Computed values

We ran HSE06@PBE on ordered MoS0.25Se1.75 [P3m1, #156] (+1.6% biaxial strain in the (0001) plane) and found that its calculated minimum direct energy gap is 1.402 eV. We ran HSE06 hybrid DFT on ordered Si0.5Ge0.5 [P-6m2, #187] and found that its calculated minimum direct energy gap is 0.783 eV. We ran GW (G₀W₀@PBE) on In3Al2BN6 [P31m, #157] and found that its calculated minimum direct energy gap is 1.432 eV. We ran B3LYP on AlN [Fm-3m] (+2% uniaxial strain along [111]) and found that its calculated minimum direct energy gap is 7.248 eV. In the lab, AlN (F-43m) shows a smallest direct gap of 5.93 eV (film, spectroscopic ellipsometry). When SnPtS2Se2 [P3m1, #156] (+3.38% shear strain between [11-20] and [0001]) is calculated with r2SCAN meta-GGA, the calculated minimum direct energy gap is 1.170 eV. When Pb2SnTiO6 [Amm2, #38] (+1% biaxial strain in the (001) plane, other dimensions held) is calculated with r2SCAN+rVV10, the calculated minimum direct energy gap is 2.621 eV. We ran r2SCAN+rVV10 on ordered W0.25Mo0.75Te2 [Imm2, #44] and found that its calculated minimum direct energy gap is 1.011 eV. When ZnGa2Se4 [Ama2, #40] (-1% biaxial strain in the (001) plane) is calculated with DFT (PBEsol), the calculated minimum direct energy gap is 0.784 eV. When unstrained ZnGa2Se4 (defective stannite, I-42m) is measured, the band gap is 2.32 eV (single crystal, 298 K, optical absorption). We ran r2SCAN meta-GGA on AlB2N2P [P3m1, #156] and found that its calculated minimum direct energy gap is 1.527 eV. When ordered W0.5Mo0.5SeTe [P3m1, #156] is calculated with DFT-LDA, the calculated minimum direct energy gap is 1.112 eV. We ran DFT-LDA on CdTeMoO6 [P-421m] (-1% biaxial strain in the (001) plane) and found that its calculated minimum direct energy gap is 2.960 eV. Measurements on unstrained CdTeMoO6 (tetragonal, P-421m) find a band gap of 3.59 eV. We ran PBE0@PBE on SrS [Fm-3m, #225] (on the lattice of SrSe) and found that its calculated minimum direct energy gap is 4.685 eV. In the lab, unstrained SrS (NaCl structure, Fm-3m) shows a smallest direct gap of 4.83 eV (2 K, at X).